Simulation summary

We ran PET-OMat-S (machine-learned potential) on ordered Hf0.5Zr0.5Ta0.5Nb0.5O4 (No. 35) (+2% uniaxial strain along [100]) and found that its volume is 12.8 Å³/atom.

We ran PBE on a sheet of HfZrS2Se2 and found that its theoretical band gap is 0.60 eV.

We ran PBEsol on AlN (Fm-3m) (at 3 GPa) and found that its volume is 8.2 Å³/atom. When AlN (P63mc) at ambient pressure is measured, the volume is 10.43 Å³/atom (diffraction).

When Sn3ZnMn2Sr2 (No. 107) is calculated with PBEsol, the net moment is 0.75 μB/atom.

When AlBNSb (No. 187) (on the lattice of AlBNAs) is calculated with r2SCAN+D3(BJ)+SOC (remark: without LO-TO splitting), the top optical phonon is 1184 cm-1.

We ran vdW-DF-cx on CuGeO2 (No. 129) and found that its energy of formation is -0.80 eV/atom.

When Ti2HfSi3 (No. 65) is calculated with PBE, the density of states within about 0.2 eV of the Fermi level is 0.518 states/eV per atom.

We ran PBE+D3(BJ) on Mg2GeSnN4 (Pc) (+2% biaxial strain in the (001) plane) and found that its hole mass (harmonic mean over directions) is 0.513 m_e, its energy relative to the unstrained cell is 7.745 meV/atom and its mean in-plane stress, positive in tension is 4.837 GPa.

When Ti2PdAu (Pmm2) (+0.75% uniaxial strain along [001]) is calculated with PBEsol, the longest distance from Pd to its first shell of neighbours is 2.913 Å and the mean transverse strain is -0.219 %.

We ran PET-MAD-S 1.6 (machine-learned potential) on SnBaCs2I6 (No. 83) (+1% biaxial strain in the (001) plane) and found that its energy relative to the unstrained cell is 0.872 meV/atom and its mean in-plane stress, positive in tension is 0.265 GPa.

We ran Tersoff (force field) on ordered Ge0.2Si0.8 (No. 160) (-0.75% biaxial strain in the (0001) plane) and found that its energy relative to the unstrained cell is 1.523 meV/atom and its mean in-plane stress, positive in tension is -1.599 GPa.

When lanthanum orthochromite (No. 221) is calculated with PBE (remark: not the ground state), the energy of formation is -2.72 eV/atom. As measured, LaCrO3 (Pnma) has a formation enthalpy of -1536 kJ/mol (298.15 K, from solid-state cell emf measured at 875-1175 K).

We ran PET-MAD-S 1.6+D3(BJ) (machine-learned potential) on SnSi6C7 (R3m) and found that its energy of formation is -0.12 eV/atom.

When RhPt (R-3m) (-4.5% biaxial strain in the (10-10) plane) is calculated with PBEsol, the lattice constant a is 2.809 Å, the lattice constant c is 12.71 Å, the density is 18.03 g/cm³, the mean distance to the nearest neighbour is 2.602 Å, the shortest distance from Pt to its first shell of neighbours is 2.602 Å and the longest distance from Pt to its first shell of neighbours is 2.809 Å.

We ran PBE+U on VNaKF5 (No. 63) and found that its volume is 15.8 Å³/atom.

We ran PET-OMAD-S (machine-learned potential) on W2C (Pbcn) and found that its shear modulus (Hill average) is 132.8 GPa, its Young's modulus (Hill average) is 351.1 GPa, its Poisson's ratio (Hill average) is 0.322, its longitudinal speed of sound in a polycrystal is 5.449 km/s, its transverse speed of sound in a polycrystal is 2.792 km/s and its elastic Debye temperature is 402.9 K. In the lab, W2C (L'3 type, hexagonal, P63/mmc) shows a Young's modulus of 419.72 GPa. In the lab, W2C (P-31m) shows a Poisson's ratio of 0.286 (polycrystal). In the lab, W2C (phase not stated) shows a Debye temperature of 330 K.

When CsCl-type HgMn (+3% biaxial strain in the (111) plane, other dimensions held) is calculated with MACE-MPA-0 (machine-learned potential), the energy relative to the unstrained cell is 17.64 meV/atom and the mean in-plane stress, positive in tension is 4.741 GPa.

We ran PBE0@PBE on ordered GeS0.25Se0.5Te0.25 (No. 6) (-3% uniaxial strain along [010], other dimensions held) and found that its theoretical band gap is 1.31 eV.

We ran MACE-MPA-0 (machine-learned potential) on NbVC2 (No. 187) and found that its volume is 12.2 Å³/atom.

We ran PBE on wurtzite aluminium antimonide and found that its energy relative to the zinc blende structure is 6.81 meV/atom.

We ran PBEsol on Al3Ag (No. 187) (remark: without LO-TO splitting) and found that its top optical phonon is 317 cm-1.

When SnSSe (No. 164) is calculated with PBE+D3(BJ), the bulk modulus is 35 GPa.

We ran PBEsol on In2GaP3 (I-4m2) (-2% biaxial strain in the (110) plane) (remark: without LO-TO splitting) and found that its top optical phonon is 347 cm-1.

We ran MACE-MPA-0 (machine-learned potential) on ordered Pt2Ge0.5Si0.5 (No. 187) and found that its volume is 15.3 Å³/atom.